First-principles data

Compound & Space group & System & Functional & Remark & Result & experiment \\
\hline
Hf5 N8 Sn1 & R-3m, #166 & biaxial ε∥ = -3%, (0001) plane & MACE-MPA-0 (machine-learned potential) & - & strain energy per atom 26.24 meV per atom; average in-plane stress (tensile positive) -10.93 GPa & - \\
MnRh & Pm-3m & - & PET-OMat-S (machine-learned potential) & - & heat of formation -0.22 eV/atom & - \\
Mn1 O6 Sr2 Zr1 & P4/mmm, #123 & - & PW91 & not the ground state; doubtful & electronic density of states near the Fermi level (within about 0.2 eV) 0.204 states/eV per atom; electron spin polarization in an energy window around EF 56.88 % & - \\
ordered RuGe0.25Si0.75 & R3, #146 & +3% [0001] uniaxial strain & GGA-PBEsol & doubtful: the gap is so narrow that the bands may be crossed or inverted & calculated energy band gap 0.12 eV & - \\
Li4 Mg2 Si1 Sn1 & Cmm2, #35 & +1% [001] uniaxial strain & GGA-PBEsol & - & distance from silicon to the furthest atom in its first coordination sphere 3.465 Å; mean transverse normal strain -0.329 % & - \\
Na1 O2 S1 Ta1 & P4/mmm, #123 & - & DFT-LDA & - & calculated minimum vertical band gap 1.292 eV & - \\
HfReS2Te2 & P3m1 & - & PET-OMAD-S (machine-learned potential) & doubtful: it includes the strain energy of another functional's geometry & heat of formation -0.51 eV/atom & - \\
H1 In1 O2 & Pmn2_1, #31 & -3.6% biaxial strain in (001), no Poisson relaxation & PBE0@PBE & - & calculated energy band gap 4.41 eV & H1 In1 O2 (Pmn21): optical gap 3.7 eV (at an unstated temperature, by diffuse reflectance, on a powder) \\
As1 Co2 Sb1 Zr2 & R3m, #160 & - & WC & - & calculated energy band gap 1.05 eV & - \\
Al1 As1 In1 P1 & Pmn2_1, #31 & lattice parameters set to InGaAsP values & GGA-PBEsol & without LO-TO splitting & highest-frequency Γ mode without LO–TO splitting 417 cm⁻¹ & - \\
Cl6 Cs4 Zn1 & Im-3m, #229 & at p = 3 GPa & PET-MAD-S 1.6 (machine-learned potential) & - & volume 35.5 A^3/atom & - \\
Ge1 Hf1 O4 & Pc, #7 & - & GGA-PBEsol & - & heat of formation -2.70 eV/atom & - \\
Co3NiSi4 & R3 & -1.5% biaxial strain in the (0001) plane & WC & - & calculated energy band gap 0.00 eV & - \\
O4 Ti1 V1 & Cmmm, #65 & - & GGA-PBE & - & net magnetic moment μ 0.17 μB/atom & - \\
Pb2 Se3 Sn1 & P-3m1, #164 & - & GGA-PBE & - & single-crystal elastic constant C44 40.99 GPa; VRH Poisson's ratio 0.252; longitudinal sound velocity vl (polycrystalline) 3.405 km/s; polycrystalline shear wave velocity 1.962 km/s; Debye characteristic temperature from elastic data 210.2 K & - \\
BaMgS2O7 & Ama2 & - & r²SCAN & - & volume 12.6 A^3/atom & - \\
Cd1 O4 Sn3 & P4mm, #99 & at p = 1 GPa & PBE0@PBE & - & calculated minimum vertical band gap 2.455 eV & - \\
Mg1 S2 & R-3m, #166 & relaxed from C2/m & GGA-PBE & - & volume 20.9 A^3/atom & - \\
C8 Nb1 Si7 & P3m1, #156 & - & GGA-PBEsol & - & volume 10.8 A^3/atom & - \\
Se2 Zr1 & - & ultrathin sheet & HSE & - & E_vac − E_VBM 5.99 eV & - \\
Ge5Si9 & R3m & -1.5% uniaxial strain along [0001] & GFN1-xTB (tight binding) & doubtful: the gap is so narrow that the bands may be inverted & effective mass of electrons 0.33 m_0 & - \\
Al2 B6 Cr1 & R-3m, #166 & - & GGA-PBE & - & heat of formation -0.16 eV/atom & - \\
Ca2 O6 Pt1 Ti1 & C2/m, #12 & biaxial ε∥ = +0.5%, (010) plane & GGA-PBEsol & - & unit-cell edge length a 9.935 Å; unit cell dimension b 3.049 Å; unit-cell parameter c 7.385 Å; volumetric mass density 6.223 g/cm^3; mean nearest-neighbor separation 2.052 Å; smallest first-neighbour distance of titanium 1.934 Å & - \\
Ca1 F1 N1 Sr1 & R3m, #160 & biaxial ε∥ = +0.5%, (0001) plane & r²SCAN & - & volume 17.2 A^3/atom & - \\